DFT results

compound & space group & system & measured & theory & result \\
\hline
B2 ScAg & - & - & a = 3.412 Å (experimental lattice constant quoted from earlier work) & GGA-PBEsol & cell parameter a 3.383 angstrom; ρ_calc 6.555 g/cc; mean NN distance 2.930 angstrom \\
Hg4S3Te & I-42m, #121 & +2.4% (001) biaxial strain & - & GGA-PBEsol & cell parameter a 6.194 angstrom; unit cell dimension c 23.23 angstrom; ρ_calc 7.647 g/cc; mean NN distance 2.594 angstrom; shortest bond length from Te to its first coordination sphere 2.767 angstrom; d_max from Te to its first coordination shell 2.800 angstrom \\